Simulation summary

Hg$_2$PdK$_2$Cl$_8$ (space group C2/m), +3% biaxial strain parallel to (100) / GGA-PBEsol (remark: doubtful) / electron effective mass m*: 1.41 mₑ
Pt$_2$NiGe$_2$ (space group P4/mbm), at a pressure of 5 GPa / GAM (remark: doubtful: it relaxed to a cell whose proportions differ from the given one's by over 8%) / volume per atom: 14.4 Å³ per atom
Nb3Mo3Ni2 (space group P4mm) / r²SCAN / DOS within ~0.2 eV of E$_F$: 0.907 states/eV per atom / modulus of rigidity (Hill average): 72.28 GPa / Hill Young's modulus E$_H$: 194.6 GPa / elastic stiffness constant C$_{11}$: 314.3 GPa / elastic stiffness constant C$_{12}$: 135.1 GPa / elastic stiffness constant C$_{13}$: 176.4 GPa
AlCd$_4$Ca$_5$ (space group P4/mmm) / PET-OMAD-S (machine-learned potential) / volume per atom: 26.3 Å³ per atom
ordered Hg$_{0.8}$Cd$_{0.2}$Se$_{0.8}$Te$_{0.2}$ (space group Imm2), using the Hg$_4$ZnSe$_4$Te cell parameters / GGA-PBEsol / calculated bandgap energy: 0.00 eV
Al$_2$PtW$_4$Nb (space group Pm) / GGA-PBEsol / calculated bandgap energy: 0.00 eV
V$_2$NbTiN$_4$ (space group P4/mmm), +1% biaxial strain parallel to (110) / GFN1-xTB (tight binding) / volume per atom: 8.1 Å³ per atom
A15 IrTi$_3$, ε_[110] = +0.75%, uniaxial / r²SCAN / volume per atom: 15.6 Å³ per atom [measured: unstrained IrTi3 (Pm-3n): volume 15.64 Å³/atom (diffraction)]
Co3Pd4Ni (space group Pmm2), -1% uniaxial strain along [010] / r²SCAN / DOS within ~0.2 eV of E$_F$: 0.865 states/eV per atom / spin polarization ratio near the Fermi energy: -71.54 % / max. atomic spin moment m$_s$: 2.163 μ_B
FeCaC (space group P4/nmm) / PET-OMat-S (machine-learned potential) / ΔE$_f$: -0.14 eV per atom
Mg$_4$Hg$_2$S$_3$Se$_3$ (space group P3m1) / GGA-PBEsol / electron effective mass m*: 0.12 mₑ
ZrTi2SeS5 (space group Cm) / HSE / calculated bandgap energy: 0.91 eV
ilmenite cadmium metastannate / B1WC / calculated bandgap energy: 2.54 eV [measured: band gap 3.07 eV (ilmenite)]
lithium rhodate(IV) (space group Immm) / OFR2 / DOS within ~0.2 eV of E$_F$: 0.501 states/eV per atom
Sn$_2$InAg$_8$ (space group C2/m) / HSE / volume per atom: 19.3 Å³ per atom
C$_7$H$_{10}$O$_5$ (space group P1), at a pressure of 1 GPa / r²SCAN+D3(BJ) / unit-cell parameter a: 4.929 Å / length of lattice vector b: 5.308 Å / unit cell dimension c: 7.029 Å / D$_{calc}$: 1.679 g/cc / average nearest-neighbor distance: 1.116 Å / d$_{min}$(C–first shell): 1.089 Å
ordered NaIn$_{0.5}$Ga$_{0.5}$Se$_2$ (space group Amm2) / HSE / electron effective mass m*: 0.20 mₑ
Mn$_2$SrN$_3$ (space group Cmcm), -0.75% biaxial strain parallel to (010) / GGA-PBEsol / DOS within ~0.4 eV of E$_F$: 0.583 states/eV per atom / energy relative to the unstrained structure: 1.423 meV per atom / mean in-plane normal stress in the tension-positive convention: -1.746 GPa
bismuth oxytelluride (space group I4/mmm), ε_[110] = -0.5%, uniaxial / HSE / unit-cell parameter a: 3.964 Å / unit cell dimension c: 12.73 Å / D$_{calc}$: 9.591 g/cc / average nearest-neighbor distance: 2.546 Å / d$_{min}$(O–first shell): 2.330 Å / maximum first-shell O–neighbour separation r$_{max}$: 2.330 Å [measured: unstrained Bi2O2Te (tetragonal layered, I4/mmm): a = 3.98, c = 12.7 Å]
Al$_3$Se$_2$S (space group P3m1), at a pressure of 3 GPa / r²SCAN+D3(BJ) / modulus of rigidity (Hill average): 29.22 GPa / Hill Young's modulus E$_H$: 74.46 GPa / elastic stiffness constant C$_{11}$: 125.1 GPa / elastic stiffness constant C$_{12}$: 40.08 GPa / elastic stiffness constant C$_{13}$: 25.84 GPa
Hf2Ge2TiO10 (space group R3m) / r²SCAN / volume per atom: 9.7 Å³ per atom
Cu$_5$PdP (space group P4/mmm) / GGA-PBEsol / DOS within ~0.2 eV of E$_F$: 0.428 states/eV per atom
ordered Hf$_{0.5}$Ti$_{0.5}$In$_2$Al$_3$ (space group I$\bar{4}$2m) / r²SCAN / volume per atom: 19.7 Å³ per atom
Ni$_5$PtFe$_4$ (space group C2/m) / r²SCAN / DOS within ~0.2 eV of E$_F$: 0.577 states/eV per atom / spin polarization ratio near the Fermi energy: -54.41 % / max. atomic spin moment m$_s$: 3.058 μ_B
MgGeAl2In2S8 (space group Cm) / r²SCAN / ΔE$_f$: -0.93 eV per atom
Zr2N2O (space group I4/mmm) / GGA-PBEsol / volume per atom: 17.6 Å³ per atom
MnNi6 (space group R-3m) / MACE-MPA-0 (machine-learned potential) / modulus of rigidity (Hill average): 83.09 GPa / Hill Young's modulus E$_H$: 216.4 GPa / elastic stiffness constant C$_{11}$: 310.4 GPa / elastic stiffness constant C$_{12}$: 120.4 GPa / elastic stiffness constant C$_{13}$: 105.4 GPa / elastic stiffness constant C$_{33}$: 358.2 GPa
Mn2S3 (space group R-3c), -0.5% biaxial strain in the (0001) plane / HSE / max. atomic spin moment m$_s$: 3.464 μ_B
Sn$_2$Te$_3$ (space group R$\bar{3}$m), +1.2% biaxial strain parallel to (0001) / DFT-LDA / volume per atom: 30.5 Å³ per atom
C8H6N2O2Te4 (space group P-1), +3% biaxial strain in the (010) plane / HSE06+D3(BJ) / calculated direct gap E$_g$,dir: 0.430 eV
Cu$_8$Ag (space group C2/m) / GGA-PBEsol / ΔE$_f$: 0.04 eV per atom
Ba2MnZnO2SeS (space group P3m1), on the lattice of Sr2MnZnO2SeS / SOGGA / max. atomic spin moment m$_s$: 4.196 μ_B